According to vdW-DF2, TiCo2Al2 in R3m has a near-Fermi-level density of states (DOS, window half-width ≈ 0.4 eV) of 0.973 states/eV per atom, a spin polarization near the Fermi level of -16.92 % and a maximum spin magnetic moment on a single atom of 0.713 μ_B.
According to r2SCAN, the point defect Sn(Nb) in ZrNbMoIr in F-43m (x_Sn = 25%) has a near-Fermi-level density of states (DOS, window half-width ≈ 0.4 eV) of 0.390 states/eV per atom.
At the r2SCAN level, Fe substituting for Co in Mo3Co in Pm-3n (1 in 8) shows a near-Fermi-level density of states (DOS, window half-width ≈ 0.4 eV) of 0.841 states/eV per atom, a spin polarization near the Fermi level of -15.06 %, a net spin magnetisation per cell of 17.01 μ_B and a maximum spin magnetic moment on a single atom of 2.583 μ_B.
According to PBEsol, W4C3 in I4/mmm has a near-Fermi-level density of states (DOS, window half-width ≈ 0.4 eV) of 0.396 states/eV per atom.
According to PBEsol, the neutral point defect V(Sb) (site 3 of 7) in Ti4GeSb7 in Pm (supercell size: 24 atoms) has a near-Fermi-level density of states (DOS, window half-width ≈ 0.4 eV) of 0.559 states/eV per atom.
At the r2SCAN level, the point defect Ga(Si) in CaAlSi in I4_1md (1 out of 10) shows a near-Fermi-level density of states (DOS, window half-width ≈ 0.4 eV) of 0.359 states/eV per atom.
At the PBEsol level, Ti5InBi2 in C2/c shows a near-Fermi-level density of states (DOS, window half-width ≈ 0.4 eV) of 1.028 states/eV per atom.
According to r2SCAN, the point defect Nb(V) in MAX-phase V2GaC (1 out of 16) has a near-Fermi-level density of states (DOS, window half-width ≈ 0.4 eV) of 0.555 states/eV per atom.
At the r2SCAN level, Li substituting for Pd in YPdZnGe2 in I-4m2 (1 in 5) shows a near-Fermi-level density of states (DOS, window half-width ≈ 0.4 eV) of 0.214 states/eV per atom.
According to r2SCAN+D3(BJ), a neutral Se vacancy in NbBSe in R-3m (24-atom cell) has a near-Fermi-level density of states (DOS, window half-width ≈ 0.4 eV) of 0.242 states/eV per atom.
According to r2SCAN, Ra2ScWO6 in Fm-3m has a near-Fermi-level density of states (DOS, window half-width ≈ 0.4 eV) of 0.288 states/eV per atom.
At the LDA level, Rb2NbCl6 in Fm-3m shows a near-Fermi-level density of states (DOS, window half-width ≈ 0.4 eV) of 0.784 states/eV per atom.
At the r2SCAN level, Fe11Si5 in Pm-3m shows a near-Fermi-level density of states (DOS, window half-width ≈ 0.4 eV) of 0.728 states/eV per atom, a spin polarization near the Fermi level of -11.03 % and a maximum spin magnetic moment on a single atom of 2.829 μ_B.
According to r2SCAN, Mg3Ag4Al in I4/mmm has a near-Fermi-level density of states (DOS, window half-width ≈ 0.4 eV) of 0.225 states/eV per atom.
According to HISS, B19 TiAu in Pmma has a near-Fermi-level density of states (DOS, window half-width ≈ 0.4 eV) of 0.487 states/eV per atom, a spin polarization near the Fermi level of -9.61 % and a maximum spin magnetic moment on a single atom of 1.212 μ_B. In experiments on it, the ordered moment is 0.15 μB (orthorhombic Pmma, for Ti, neutron diffraction).
According to PBEsol, TaMo3C2N2 in P-6m2 has a near-Fermi-level density of states (DOS, window half-width ≈ 0.4 eV) of 0.257 states/eV per atom.
According to LDA, the neutral point defect V(Al) in Y3CuAl3Ge2 in P31m (supercell size: 27 atoms) has a near-Fermi-level density of states (DOS, window half-width ≈ 0.4 eV) of 0.447 states/eV per atom.
At the LDA level, Cr2Nb2C3Si in P3m1 shows a near-Fermi-level density of states (DOS, window half-width ≈ 0.4 eV) of 0.764 states/eV per atom, a spin polarization near the Fermi level of 26.11 % and a maximum spin magnetic moment on a single atom of 1.528 μ_B.
According to MS-PBEl, CaY3Zr2N6 in C2/m has a near-Fermi-level density of states (DOS, window half-width ≈ 0.4 eV) of 0.142 states/eV per atom.
At the PBEsol level, Ag substituting for Cd in Cd2SnSiAs4 in I-42m (1 in 8) shows a near-Fermi-level density of states (DOS, window half-width ≈ 0.4 eV) of 0.216 states/eV per atom.
According to r2SCAN, Ba2Pd4As3Bi in C222 has a near-Fermi-level density of states (DOS, window half-width ≈ 0.4 eV) of 0.534 states/eV per atom.
According to r2SCAN, VWN2 in P3m1 has a near-Fermi-level density of states (DOS, window half-width ≈ 0.4 eV) of 0.423 states/eV per atom.
According to PBEsol, the point defect Li(Pd) in PdZn7 in Fm-3m (1 out of 4) has a near-Fermi-level density of states (DOS, window half-width ≈ 0.4 eV) of 0.284 states/eV per atom.
At the HLE17 level, the neutral point defect Cu(Al) (next to 11 Al, 2 Cu and 2 Ru) in RuIrCu2Al8 in C222 (supercell size: 36 atoms) shows a near-Fermi-level density of states (DOS, window half-width ≈ 0.4 eV) of 0.372 states/eV per atom.
According to optB88-vdW, Li substituting for V in Mg2VO4 in Fd-3m (25% Li) has a near-Fermi-level density of states (DOS, window half-width ≈ 0.4 eV) of 0.154 states/eV per atom, a net spin magnetisation per cell of 0.001 μ_B and a maximum spin magnetic moment on a single atom of 0.000 μ_B.
At the MS1 level, the point defect Te(Se) in Y2PdSe in R-3m (1 out of 7) shows a near-Fermi-level density of states (DOS, window half-width ≈ 0.4 eV) of 0.599 states/eV per atom.
According to LDA, the neutral point defect Ag(P) (3-fold site) in Ca3Ag2Zn2P4 in P-3m1 (supercell size: 33 atoms) has a near-Fermi-level density of states (DOS, window half-width ≈ 0.4 eV) of 0.236 states/eV per atom.
According to PBEsol, YCuAs2 in C2/m has a near-Fermi-level density of states (DOS, window half-width ≈ 0.4 eV) of 0.208 states/eV per atom.
At the PBEsol level, the neutral point defect O(i) in Cu2AsO4 in I4_1/amd (supercell size: 28 atoms) shows a near-Fermi-level density of states (DOS, window half-width ≈ 0.4 eV) of 0.308 states/eV per atom, a spin polarization near the Fermi level of -37.17 %, a net spin magnetisation per cell of 5.873 μ_B and a maximum spin magnetic moment on a single atom of 0.503 μ_B.
According to MS-PBEl, the point defect Ta(Y) (site 1 of 3) in Y5Ag in P4/mmm (1 out of 20) has a near-Fermi-level density of states (DOS, window half-width ≈ 0.4 eV) of 1.332 states/eV per atom.
At the r2SCAN+SOC level, the neutral point defect Mg(Au) (site 1 of 2) in Mg2Sc2Au2AgZn in P-4m2 (supercell size: 32 atoms) shows a near-Fermi-level density of states (DOS, window half-width ≈ 0.4 eV) of 0.483 states/eV per atom.
According to PBEsol, the point defect Al(In) in ScPt6In in P4/mmm (1 out of 4) has a near-Fermi-level density of states (DOS, window half-width ≈ 0.4 eV) of 0.587 states/eV per atom.